{"compound": "LiMnF3", "space_group": "R-3, No. 148", "method": "B3LYP", "computed electronic band gap [eV]": 5.78}
{"compound": "CaZrO3", "space_group": "R-3, No. 148", "observed": "CaZrO3 (Pnma): formation enthalpy = -1776 kJ/mol (powder, 298.15 K, hydrofluoric acid solution calorimetry)", "method": "vdW-DF-cx", "remark": "doubtful: it includes the strain energy of another functional's geometry", "formation energy from the elements [eV atom⁻¹]": -3.54}